PBE0 run on RbF2 (space group I4/mmm, no. 139) finished: atomic volume = 20.3 Å^3/atom
r2SCAN+rVV10 run on MoO2Br2 (space group Cc, no. 9) finished: atomic volume = 22.4 Å^3/atom
r2SCAN meta-GGA run on VW6Os (space group I4/mmm, no. 139) finished: atomic volume = 15.4 Å^3/atom
r2SCAN+U run on Co4Mn11O24 (space group Cm, no. 8) finished: atomic volume = 10.3 Å^3/atom
r2SCAN meta-GGA run on Lu2NbO5(OH) (space group P1, no. 1), no spin finished: atomic volume = 11.2 Å^3/atom
r2SCAN+rVV10 run on SnCl2 (space group Cm, no. 8) finished: atomic volume = 26.2 Å^3/atom; vs expt.: SnCl2 (Pnma): volume = 26.49 Å³/atom (diffraction)
r2SCAN+rVV10 run on TiMn5Cu3Sn (space group Cm) finished: atomic volume = 14.4 Å^3/atom
r2SCAN+rVV10 run on U2SbN2 (space group I4/mmm, no. 139) finished: atomic volume = 18.5 Å^3/atom; vs expt.: volume = 18.70 Å³/atom (diffraction)
r2SCAN+U run on Ca2OsVO6 (space group P21/c, no. 14) finished: atomic volume = 11.3 Å^3/atom
r2SCAN+rVV10 run on YO(OH) (space group Pmn21, no. 31) finished: atomic volume = 11.4 Å^3/atom
DFT (PBE) run on LaIrGa (space group P4/nmm, no. 129) finished: atomic volume = 22.8 Å^3/atom
HSE06+D3 run on (PCl3)(BrCl) (space group Cm, no. 8) finished: atomic volume = 29.9 Å^3/atom
DFT (PBE) run on Pb2O(SeO4) (space group C2/m) finished: atomic volume = 17.6 Å^3/atom
r2SCAN meta-GGA run on TlCuO (space group I4/mmm, no. 139) finished: atomic volume = 18.8 Å^3/atom
r2SCAN meta-GGA run on MnCo6Sb (space group P-6m2, no. 187) finished: atomic volume = 12.3 Å^3/atom
DFT (PBE) run on Ta12O7 (space group Cmmm, no. 65), no spin finished: atomic volume = 14.1 Å^3/atom